First-principles data

## monoclinic Ca2Cd3Se4Te (Cm, monoclinic), uniaxial strain ∥ [100]: +2.25%
MS-PBEl results
theoretical min. direct gap: 1.465 eV

## orthorhombic Rb3NbO4 (Imm2, orthorhombic)
DFT-r2SCAN results
theoretical min. direct gap: 3.563 eV

## monoclinic InSbS (P2_1/m, monoclinic)
HISS results
theoretical min. direct gap: 2.086 eV

## trigonal Cd3Be3Se4Te2 (P3m1, trigonal)
DFT-HSE06 results
theoretical min. direct gap: 1.212 eV

## monoclinic ordered GeS0.5Se1.5 (Cm, monoclinic), ε_biax = -3.6% in the (001) plane, all other strains zero
r2SCANh results
theoretical min. direct gap: 1.953 eV

## orthorhombic ordered Na0.5Li0.5CuBr2 (I222, orthorhombic)
DFT (LDA) results
theoretical min. direct gap: 2.452 eV

## trigonal ordered GaP0.75Sb0.25 (P3m1, trigonal)
DFT-HSE06 results
theoretical min. direct gap: 0.318 eV

## cubic Ba2AuP (Fm-3m, cubic), +1.5% (111) biaxial strain
DFT-HSE06 results
theoretical min. direct gap: 1.314 eV

## orthorhombic La2SSe2 (Immm, orthorhombic)
M06-SX results
theoretical min. direct gap: 2.563 eV

## 2H-tungsten(IV) telluride
rMGGAC results
theoretical min. direct gap: 1.132 eV

## Rb2CsRhF6 (Fm-3m)
B1WC results
theoretical min. direct gap: 4.389 eV

## triclinic ordered NaTa0.5Nb2.5O8 (P1, triclinic)
DFT-r2SCAN results
theoretical min. direct gap: 3.471 eV

## calcium ferrite-type strontium indium oxide, +0.8% (001) biaxial strain
DFT-HSE06 results
theoretical min. direct gap: 3.455 eV
measured: unstrained SrIn2O4 (orthorhombic, Pnma): band gap 3.67 eV (powder, diffuse reflectance)

## orthorhombic KAgCu2Br4 (I222, orthorhombic)
evGW0@r2SCAN results
theoretical min. direct gap: 4.096 eV

## monoclinic PdAs2 (palladium diarsenide) (C2/c, monoclinic)
DFT-HSE06 results
theoretical min. direct gap: 0.943 eV

## 1T-HfS2 (P-3m1)
MN12-SX results
theoretical min. direct gap: 2.897 eV

## InAl3Sb4 (P-43m), at 3 GPa
evGW0@r2SCAN results
theoretical min. direct gap: 1.532 eV

## monoclinic Ba2Ag5YSe5S (Cm, monoclinic)
DFT-HSE06 results
theoretical min. direct gap: 2.048 eV
hole eff. mass (directional harmonic avg.): 0.555 mₑ

## orthorhombic Sc6AlN7 (Immm, orthorhombic), -0.8% (001) biaxial strain
DFT-HSE06 results
theoretical min. direct gap: 1.418 eV
energy relative to the unstrained structure: 2.295 meV/atom
avg. in-plane stress (+ = tension): -4.267 GPa

## tetragonal Al3P2As (I-4m2, tetragonal), +1% (110) biaxial strain
GW (G₀W₀@PBE) results
theoretical min. direct gap: 2.567 eV

## tetragonal Ag2RaSiS4 (I-42m, tetragonal)
DFT-PBEsol results
theoretical min. direct gap: 1.652 eV

## tetragonal Fr2CsH3 (I4/mmm, tetragonal), same cell size and shape as Fr2RbH3
LDA+SOC results
theoretical min. direct gap: 1.331 eV

## trigonal S (elemental sulfur) (P3_221, trigonal), +1.2% shear deformation between [1-100] and [11-20]
HSE06+D3 results
theoretical min. direct gap: 3.635 eV
energy relative to the unstrained structure: 0.020 meV/atom
shear stress component: 0.040 GPa

## monoclinic Fr2Ga2As2O (C2/m, monoclinic)
BEEF-vdW results
theoretical min. direct gap: 0.891 eV